ordered GaTe0.25Se0.75 [#156], Cl on the Se site (site 2 of 3), 3.7% Cl / PBE+D3(BJ) / lattice constant a 3.865 Å / c lattice constant 16.03 Å / doped-site bond distance d_avg, averaged over the 3 nearest neighbours 2.585 Å / atomic volume change ΔΩ/Ω0 0.070 %
selenium trioxide (SeO3) [#62] / MACE-MPA-0+D3(BJ) (machine-learned potential) / atomic volume 10.4 Å³/atom; vs lab value: SeO3 (P-421c): volume 15.32 Å³/atom (diffraction)